First-principles data

Crystal  Space group  System  Theory  Remark  E_f [eV atom⁻¹]  measured
rhombohedral C₃Ge₂Si₅  No. 160  -  vdW-DF2  doubtful: it includes the strain energy of another functional's geometry  0.44  -
orthorhombic MoSeTe  No. 31  2D sheet, 1 layer  PBE+D3(BJ)  -  -0.27  -
trigonal C₅GeSi₈Sn₂  No. 156  -  GGA-PBE  -  0.58  -
rhombohedral Ag₆InLiO₄  No. 166  -  r²SCAN  -  -0.39  -
trigonal AuLi₂Mg₃  No. 164  -  GGA-PBE  doubtful: it includes the strain energy of another functional's geometry  -0.33  -
monoclinic Be₂MgO₅Zn₂  No. 8  -  LAK  doubtful: it includes the strain energy of another functional's geometry  -2.38  -
NiSb2  Pnnm  -  MACE-MPA-0 (machine-learned potential)  -  -0.21  formation enthalpy -74.1 kJ/mol (ε)
In4AlGaPAs5  Cm  -  PW91  doubtful: it includes the strain energy of another functional's geometry  -0.30  -
hexagonal B₄LaRu₆Th  No. 191  -  r²SCAN+SOC  -  -0.50  -
beta-NOTa  -  -  r²SCAN  doubtful: it includes the strain energy of another functional's geometry  -2.20  -
rhombohedral Sb₂SeTe₂  No. 166  -  PBE+D2  doubtful: it includes the strain energy of another functional's geometry  -0.15  -
orthorhombic AgCa  No. 63  -  LDA  doubtful: it includes the strain energy of another functional's geometry  -0.33  formation enthalpy -56 kJ/mol (by solution calorimetry)
rhombohedral ordered Sn₀.₃₇₅Si₀.₆₂₅  No. 146  -  r²SCAN  -  0.34  -
monoclinic ordered Hf₀.₅Ti₀.₅S₀.₅Se₁.₅  No. 6  2D sheet, 1 layer  GGA-PBE  doubtful: it includes the strain energy of another functional's geometry  -1.30  -
monoclinic Pb₆S₃Se₂Te  No. 12  -  GGA-PBEsol  -  -0.50  -
monoclinic Nb₃SSe₅  No. 8  -  rev-vdW-DF2  -  -0.92  -
rhombohedral MgNi₄S₆  No. 148  -  MACE-MPA-0 (machine-learned potential)  -  -0.42  -
monoclinic GeN₄Si₂  No. 11  -  PET-OMat-S+D3(BJ) (machine-learned potential)  -  -0.91  -
monoclinic GaInN₃Sc  No. 8  -  MACE-MPA-0 (machine-learned potential)  -  -0.69  -
tetragonal ordered K₀.₅Na₀.₅AlTe₂  No. 97  -  r²SCAN  -  -0.89  -
4H-cadmium(II) iodide  -  2D sheet, 1 layer  LDA  -  -0.85  -
monoclinic AsAuCu₂S₃Se  No. 8  -  LDA  doubtful: it includes the strain energy of another functional's geometry  -0.11  -
rhombohedral BiLi₂O₆V  No. 146  -  GGA-PBEsol  -  -1.76  -
tetragonal C₃Nb₂Ta  No. 139  -  GGA-PBE  doubtful: it includes the strain energy of another functional's geometry  -0.63  -
orthorhombic CdNa₂Sb₂Sr  No. 26  -  SevenNet-l3i5 (machine-learned potential)  -  -0.63  -
tetragonal MgO₄Sn₃  No. 107  2D sheet, 1 layer  LDA  doubtful: it includes the strain energy of another functional's geometry  -1.75  -
monoclinic ordered InAl₀.₅Ga₀.₅O₃  No. 8  -  LDA  doubtful: it includes the strain energy of another functional's geometry  -2.32  -
BiSbS2I2  Pmc21  sheet, 1 layer  PBEsol+D3(BJ)  -  -0.57  -
rhombohedral C₃GeSi₃Sn  No. 160  -  r²SCAN  doubtful: it includes the strain energy of another functional's geometry  0.29  -
monoclinic GeO₁₂Si₂Sn₃  No. 3  -  r²SCAN  -  -2.02  -
petedunnite (CaO₆Si₂Zn)  -  -  LDA  doubtful: it includes the strain energy of another functional's geometry  -2.91  -
monoclinic S₈SnTiW₂  No. 12  -  r²SCAN  -  -0.78  -